cubic cesium chloride (space group F-43m) / PBE+D4 / mean electronic relative permittivity 2.018 [measured: CsCl (Pm-3m): electronic permittivity = 2.6 (table mostly at 300 K)]
rhombohedral Ga<sub>2</sub>CaAs<sub>2</sub> (space group R-3m), +2% strain applied along the [11-20] axis / PET-OMAD-S (machine-learned potential) / volume 22.8 Å³/atom
tetragonal CaMnAsBi (space group I4/mmm) / DFT (PBE) / largest spin moment on one atom 3.540 μB
cubic HfO2 (space group Fm-3m) / DFT (PBEsol) / hole mass (harmonic mean over directions) 0.706 m_e
InI3, sheet / PET-OMat-S (machine-learned potential) / formation energy -0.65 eV/atom
cubic BaZrO3 (space group Pm-3m), +1.6% uniaxial strain along [111] / PBE0@PBE / theoretical band gap 5.70 eV [measured: unstrained BaZrO3 (cubic perovskite, Pm-3m): band gap = 5.3 eV]
calcite-type VBO3 (space group R-3c), +1% biaxial strain in the (0001) plane, other dimensions held / SCAN / magnetic moment 0.40 μB/atom [measured: unstrained VBO3 (R-3c): net moment = 0.362 μB/atom (from static magnetisation)]
ZnCdW2O6 (space group R3), at 10 GPa / SCAN / density of states within about 0.2 eV of the Fermi level 0.432 states/eV per atom
1T-hafnium diselenide (space group P-3m1) / PBE0 / theoretical smallest direct gap 2.900 eV [measured: smallest direct gap = 2.02 eV (1T, reflectivity)]
monoclinic SbSeS (space group C2/m), under 1.5 GPa pressure / SevenNet-l3i5+D3(BJ) (machine-learned potential) / volume 23.2 Å³/atom
monoclinic Al<sub>2</sub>GaInO<sub>6</sub> (space group Cm) / MS2 / theoretical band gap 2.37 eV
rhombohedral As<sub>2</sub>AlN<sub>3</sub> (space group R3) / DFT (PBEsol) / density of states within about 0.4 eV of the Fermi level 0.286 states/eV per atom
wurtzite beryllium telluride (space group P6<sub>3</sub>mc) / PET-OMAD-S+D3(BJ) (machine-learned potential) / volume 21.3 Å³/atom
inverse spinel MgGa2O4 (space group Imma) / r2SCAN meta-GGA / volume 10.1 Å³/atom
hexagonal MoSiC<sub>2</sub> (space group P6<sub>3</sub>mc) / DFT (PBEsol) / volume 11.5 Å³/atom
spinel cobalt rhodite, -1% biaxial strain parallel to (001) / r2SCAN meta-GGA (remark: doubtful) / hole mass (harmonic mean over directions) 1.591 m_e
orthorhombic Ga<sub>2</sub>MnHf (space group Cmmm) / DFT (PBEsol) / density 10.03 g/cm³ / mean distance to the nearest neighbour 2.666 Å / lattice constant a 5.520 Å / lattice constant b 11.14 Å / lattice constant c 4.016 Å / mean distance from the Hf site to its 12 nearest neighbours 2.829 Å
tetragonal In<sub>3</sub>PAs<sub>2</sub> (space group I-4m2) / HSE06 hybrid DFT (remark: doubtful: it includes the strain energy of another functional's geometry) / energy relative to the C2221 order 1.662 meV/atom
cubic manganese disulfide (space group Fd-3m), +0.75% strain applied along the [111] axis / DFT (PBEsol) / lattice constant a 9.367 Å / density 3.849 g/cm³ / mean distance to the nearest neighbour 2.304 Å / shortest distance from Mn to its first shell of neighbours 2.302 Å / longest distance from Mn to its first shell of neighbours 2.306 Å / mean transverse strain -0.262 % [measured: unstrained MnS2 (pyrite, Pa-3): density = 3.4816 g/cm³ (301 K, X-ray diffraction)]
monoclinic titanium orthosilicate (space group P2), under 5 GPa pressure / PBEsol0 / theoretical smallest direct gap 6.248 eV
orthorhombic Ga<sub>2</sub>NbTi (space group Pmmm), -0.75% biaxial strain parallel to (001) / revPBE / density of states within about 0.2 eV of the Fermi level 0.479 states/eV per atom / mean Fermi velocity 4.832 10⁵ m/s
Al3As2Sb (space group Imm2), -2% biaxial strain in the (001) plane / r²SCAN+D3(BJ) / volume 24.1 Å³/atom
trigonal Sc<sub>2</sub>Zn<sub>2</sub>S<sub>5</sub> (space group P-3m1) / vdW-DF-C09 / formation energy -1.62 eV/atom
rhombohedral Sr<sub>3</sub>CaO<sub>8</sub> (space group R-3) / DFT-LDA / hole mass (harmonic mean over directions) 1.363 m_e
trigonal HgGeNAs (space group P3m1), keeping the HgSiNAs lattice / DFT (PBE) / theoretical band gap 0.00 eV
orthorhombic CuCoFe<sub>2</sub> (space group Cmmm) / MACE-MPA-0 (machine-learned potential) / lowest optical phonon at the zone centre (negative if imaginary) 113.7 cm⁻¹
tetragonal Al<sub>2</sub>FeLaO<sub>6</sub> (space group P4/mmm) / MACE-MPA-0 (machine-learned potential) (remark: without LO-TO splitting) / highest zone-center phonon 791 cm-1
zinc-blende SiGe / B3LYP / theoretical band gap 1.79 eV [measured: Si0.5Ge0.5 (alloy, amorphous): optical gap = 1.45 eV (film, hydrogenated a-Si,Ge:H, about 50 at.% Ge, glow discharge, Tauc plot)]
orthorhombic NbTa<sub>2</sub>N<sub>3</sub> (space group Imm2), -0.75% strain applied along the [010] axis / PET-MAD-S 1.6 (machine-learned potential) / volume 10.7 Å³/atom
rhombohedral SnPbPSb (space group R3m) / PBE+D3(BJ) / formation energy 0.15 eV/atom
rhombohedral AlGaIr<sub>4</sub>Be<sub>2</sub> (space group R-3m) / PET-OMat-S (machine-learned potential) / elastic constant C44 121.7 GPa / Poisson's ratio (Hill average) 0.296 / longitudinal speed of sound in a polycrystal 5.135 km/s / transverse speed of sound in a polycrystal 2.763 km/s / elastic Debye temperature 394.8 K
orthorhombic CuNa<sub>2</sub>P (space group Cmcm), +1.2% strain applied along the [100] axis / DFT (PBEsol) / theoretical band gap 0.60 eV